Q: What does DFT-r2SCAN give for SrNiGe3 (I4mm)?
A: The volume is 19.0 Å³/atom.

Task: estimate the rVV10 result for P substituting for Se (site 1 of 6) in TaWSSe3 (Cm) (1 in 12).
Answer: substitution energy 1.27 eV

Task: estimate the BEEF-vdW result for the (001) surface of Rh4InSe8 (F-43m) (5.3 Å film) (remark: doubtful: it includes the strain energy of another functional's geometry).
Answer: surface energy 0.39 J/m2

Q: What does DFT-HSE06 give for the Re(Cu) defect (site 1 of 2) in enargite-type Cu3PSe4 (1/12 substitution)?
A: The calculated widest gap near the Fermi level is 0.479 eV and the calculated gap between filled and empty levels is 0.479 eV.
Measurements on undoped Cu3PSe4 (Pmn21) find a band gap of 1.35 eV (optical band gap).

Q: What does DFT-PBEsol give for GeSiN2O (Cc)?
A: The volume is 13.0 Å³/atom.

Task: estimate the TM result for the Va(Hf)⁰ defect in a sheet of Hf2ZrTiTe8 (periodic cell with 36 atoms).
Answer: density of states within about 0.4 eV of the Fermi level 0.385 states/eV per atom

Q: What does MACE-MPA-0 (machine-learned potential) give for Ge3O4 (P4_2/mbc)?
A: The volume is 13.5 Å³/atom.

Task: estimate the DFT-r2SCAN result for a neutral Ca vacancy in Ca2Ag4Al5 (Fmmm) (33-atom cell).
Answer: density of states within about 0.4 eV of the Fermi level 0.329 states/eV per atom

Q: What does DFT-HSE06 give for the (001) surface of MgNiO3 (Pnma) (4.9 Å film) (remark: doubtful: it includes the strain energy of another functional's geometry)?
A: The surface energy is 1.40 J/m2.

Q: What does DFT-HSE06 give for K4AsP3H4 (P1) (remark: doubtful: it includes the strain energy of another functional's geometry)?
A: The energy of mixing from KPH and KAsH in the P1 structure is 3.056 meV/atom.

Q: What does DFT-r2SCAN give for the (11-20) surface of Zn2STe (R3m) (8.1 Å film)?
A: The electron affinity is 3.41 eV.

Q: What does DFT-PBEsol give for Pb6SnTe7 (R-3)?
A: The calculated widest gap near the Fermi level is 0.466 eV and the calculated gap between filled and empty levels is 0.466 eV.

Q: What does DFT-r2SCAN give for RuPS (P2_1/c)?
A: The calculated smallest direct gap is 1.299 eV.

Q: What does MS1 give for the Br(F) defect in a sheet of CuF3 (1/24 substitution) (remark: doubtful: it includes the strain energy of another functional's geometry)?
A: The substitution energy is 1.57 eV.

Task: estimate the HSEsol result for the H(i)⁰ defect in AuNbS3 (Cmcm) (periodic cell with 30 atoms).
Answer: density of states within about 0.4 eV of the Fermi level 0.127 states/eV per atom

Task: estimate the v2-sregTM result for Zn4RuO6 (R-3c).
Answer: spin polarisation near the Fermi level -95.66 % and largest spin moment on one atom 1.468 μB

Task: estimate the HSE12 result for the (001) IrNi2 surface (I4/mmm) (10.3 Å thick) (remark: doubtful: it includes the strain energy of another functional's geometry).
Answer: surface energy 2.29 J/m2

Q: What does DFT-r2SCAN give for the Sn(In) defect in Na3Ca3InP4 (P6_3mc) (1/4 substitution)?
A: The lattice constant a is 9.374 Å, the lattice constant c is 7.087 Å, the mean distance from the doped site to its 4 nearest neighbours is 2.530 Å and the change in volume per atom is 0.169 %.

Task: estimate the DFT-PBEsol result for the (100) Hg5S3Se2 surface (C2) (9.5 Å thick).
Answer: surface energy 0.31 J/m2

Q: What does DFT-HSE06 give for the (010) In2F3 surface (C2/m) (8.6 Å thick)?
A: The calculated smallest direct gap is 2.754 eV.

Task: estimate the vdW-DF2 result for a neutral Ga-on-Ti antisite in Ti3Co2Ga3 (P31m) (24-atom cell, from the pure elements) (remark: doubtful: it includes the strain energy of another functional's geometry).
Answer: defect formation energy 1.66 eV

Task: estimate the DFT-PBEsol result for the (010) Sc2Te3 surface (P2_1/m) (4.1 Å thick).
Answer: ionization energy 5.59 eV

Task: estimate the r2SCAN+SOC result for the Va(Se)⁰ defect (site 4 of 4) in Mg4CdZnSe6 (P2/m) (24-atom simulation cell, with respect to the elemental phases) (remark: doubtful: it includes the strain energy of another functional's geometry).
Answer: defect formation energy 4.23 eV

Task: estimate the DFT-r2SCAN result for a (100)-cut slab of Rb2NiSb2 (thickness t ≈ 7 Å (ordered-cell indices), As substitution at the outermost Sb sites).
Answer: ionization energy 1.81 eV